Calculated properties

We ran HSE06 hybrid DFT on triclinic CsPbFe2Cl8 (space group P-1, #2) and found that its calculated VBM–CBM gap is 0.4 eV.
We ran r2SCAN meta-GGA on trigonal CaRhTeO6 (space group P312, #149) and found that its one-dimensional r.m.s. amplitude of vibration of calcium atoms at 0 K is 0.048 Å, its one-dimensional r.m.s. amplitude of vibration of rhodium atoms at 0 K is 0.031 Å, its one-dimensional r.m.s. amplitude of vibration of tellurium atoms at 0 K is 0.029 Å and its one-dimensional r.m.s. amplitude of vibration of oxygen atoms at 0 K is 0.055 Å.
When orthorhombic CaCo5Si3 (space group Cmcm, #63) is calculated with r²SCAN + SOC, the magnetocrystalline anisotropy K is 0.27 MJ/m³, the magnetocrystalline anisotropy energy is 0.042 meV per magnetic atom, the magnetic anisotropy field H_K is 1.5 T, the hardness parameter κ is 1.25 and the upper limit of the energy product is 44 kJ/m³.
When tetragonal EuNiGe3 (space group I4mm, #107) is calculated with r²SCAN+U, the Curie-Weiss temperature θ_CW is -9.4 K. Experimentally, EuNiGe3 (I4mm) has a Curie-Weiss temperature of 5.3 K (for Eu, by a Curie–Weiss fit, on a polycrystal).
We ran r2SCAN meta-GGA on rhombohedral Pr3Pt2 (space group R-3, #148) and found that its V_zz at the Pt nucleus is -18.2 ×10²¹ V/m² and its EFG asymmetry parameter η at the Pt site is 0.27.
When a-Ga–Se (9 at.% Ga and 91 at.% Se) is calculated with r²SCAN+rVV10, the mean coordination number is 2.268.
We ran DD-RSH-CAM on an O antisite on the Sb site in hexagonal Ca3SbBO3 (space group P63/mmc, #194) (remark: further charges may be stable) and found that its donor level (1+/0) above E_v is 1.68 eV, its donor level (1+/0) below E_c is 1.77 eV, its acceptor level (0/1-) above E_v is 2.48 eV and its acceptor level (0/1-) below E_c is 0.96 eV.
We ran r²SCAN+rVV10 on orthorhombic Cs3PtO2 (space group Pnnm, #58) and found that its mean Cs Bader volume is 34.7 Å³, its mean Pt Bader volume is 33.1 Å³ and its mean O Bader volume is 15.9 Å³.
When Cl on the O site in orthorhombic perovskite BaTiO3 (Wyckoff position 4e (0.5, 0.24, 0.27), at the chemical potential limit most favorable to the defect) is calculated with r²SCAN with HSE06 band edges (remark: further charges may be stable; By its imaginary polar vibration the perfect crystal would distort at 0 K, and these numbers are for the undistorted form), the energy of defect formation with the Fermi level at the gap centre is 0.65 eV.
We ran r2SCAN meta-GGA on Y2MgPt2 (space group P4/mbm) and found that its V_zz at the Pt nucleus is 15.7 ×10²¹ V/m² and its EFG asymmetry parameter η at the Pt site is 0.25.
We ran HSE06 hybrid DFT on an Al substitutional complexed with a B substitutional in Si (remark: shallow levels aren't counted) and found that its highest stable q is 0 e.
When tetragonal V5RhPd4 (space group P4/mmm, #123) is calculated with r²SCAN + SOC, the magnetocrystalline anisotropy energy is 0.016 meV per magnetic atom.
When hexagonal Ba3Rh(CN)3 (space group P63/m, #176) (T = 300 K) is calculated with r2SCAN meta-GGA, the phonon thermal conductivity is 2.2 W m⁻¹ K⁻¹, the k_L (no isotope scattering) is 2.3 W m⁻¹ K⁻¹, the lattice thermal conductivity including grain-boundary scattering (100 nm grains) is 1.6 W m⁻¹ K⁻¹, the thermal diffusivity of the lattice is 1.5 mm²/s and the mode-heat-capacity-weighted average anharmonic linewidth as a percentage of frequency is 2.1.
When P-3m1 Tm2O2S(0001) on F-43m GaN(111)A is calculated with r²SCAN+rVV10, the work of separation (WoS) is 2.56 J/m², the shortest interatomic distance across the interface is 1.91 Å and the dipole-induced potential shift at the interface is 1.39 eV.
When monoclinic LuNbO4 (space group C2/m, #12) (T = 600 K) is calculated with r2SCAN meta-GGA, the median group speed of heat-carrying modes in the direction of poorest heat conduction is 1.9 km s⁻¹ and the median τ of heat-carrying phonons along the direction of lowest κ is 2.1 ps.
When InAs(110) covered by BiSe2(100) is calculated with r²SCAN+rVV10, the work of separation (WoS) is 0.80 J/m² and the dipole-induced potential shift at the interface is 0.55 eV.